[r2SCAN+D3(BJ)-ATM] SrRh6Ge3Si [P-6m2]: density of states within about 0.4 eV of the Fermi level = 0.379 states/eV per atom
[rVV10] ordered Sn0.75Ge0.25S0.25Se1.75 [Cm]: calculated band gap = 0.00 eV
[PBEsol] 9R-BaRuO3 [R-3m]: density of states within about 0.4 eV of the Fermi level = 0.589 states/eV per atom
[HSE12s] Ba2CaCu2ZnO6 [P4/mmm], (101)-oriented surface, 11.0 Å thick: density of states within about 0.2 eV of the Fermi level = 0.080 states/eV per atom
[HSE06] TiRuO3 [P21/m], (100)-oriented surface, 10.4 Å thick: calculated band gap = 0.29 eV
[r2SCAN] Cr3Ru [P4/mmm], (110) surface, 4.0 Å film (remark: doubtful): density of states within about 0.2 eV of the Fermi level = 0.839 states/eV per atom, spin polarisation near the Fermi level = 56.11 %, largest spin moment on one atom = 3.402 μB
[HISS] AgCu2SbSe4 [I-42m], neutral Sb on the Se site, 32 atoms/cell: density of states within about 0.4 eV of the Fermi level = 0.193 states/eV per atom
[HSE06] MgCu4P2 [P42/mnm], (001)-oriented surface, 9.3 Å thick: density of states within about 0.2 eV of the Fermi level = 0.134 states/eV per atom
[MS-PBEl] delta-HfN, Li at the Hf position, dopant: Li, 12.5%: density of states within about 0.4 eV of the Fermi level = 0.208 states/eV per atom
[HSE06] Pd3Se [P1]: density of states within about 0.4 eV of the Fermi level = 0.288 states/eV per atom
[rev-vdW-DF2] MoSTe [Pnma], P substituting for Te, 1 in 8: calculated widest gap near the Fermi level = 0.445 eV, calculated gap between filled and empty levels = 0.000 eV
[r2SCAN] Ni5Cu3In4 [P3m1], Pt at the Cu position (next to 5 In and 9 Ni), on 1 of 9 sublattice sites: substitution energy = -0.63 eV
[r2SCAN] 3R β-CuCNS [R3m], Ge at the N position, on 1 of 13 sublattice sites: net spin moment of the cell = 1 μB, largest spin moment on one atom = 0.115 μB
[HISS] PbBiO2F [P21/m], (010) surface, 7.7 Å film: calculated band gap = 4.38 eV
[PBEsol] ordered AgAlS0.5Se1.5 [C2]: volume = 23.1 Å³/atom
[HSE06] CmCl3 [P63/m], (10-10)-oriented surface, 19.1 Å thick: largest spin moment on one atom = 6.783 μB
[HSE06] ordered InP0.8Sb0.2 [Cm], neutral Sb on the In site (site 4 of 5), 30 atoms/cell: calculated widest gap near the Fermi level = 0.571 eV, calculated gap between filled and empty levels = 0.571 eV
[HSE06+D3(BJ)] orthorhombic HgO, S at the O position, on 1 of 16 sublattice sites: calculated widest gap near the Fermi level = 2.199 eV, calculated gap between filled and empty levels = 2.199 eV [experiment: undoped HgO (Pnma): band gap = 1.9 eV (powder)]
[PBEsol] YbCuBi [P63mc], (10-10)-oriented surface, 4.0 Å thick: surface energy = 0.93 J/m2
[PBEsol] Au3Cu3Ga [P63/m], (0001) surface, 4.5 Å film: surface energy = 1.02 J/m2
[LDA] Y4Ir2Pd [R-3m]: density of states within about 0.2 eV of the Fermi level = 0.511 states/eV per atom
[r2SCAN] BaYCu2Ge2 [P-3m1], neutral Ba on the Y site, 24 atoms/cell: mean outward shift of the defect site's first shell of neighbours = 0.127 Å, largest shift of a host atom = 0.158 Å
[HSE06] antifluorite Rb2O, (110)-oriented surface, 14.2 Å thick: surface energy = 0.26 J/m2
[r2SCAN] delafossite AgInO2, Li at the In position, on 1 of 7 sublattice sites: substitution energy = 2.60 eV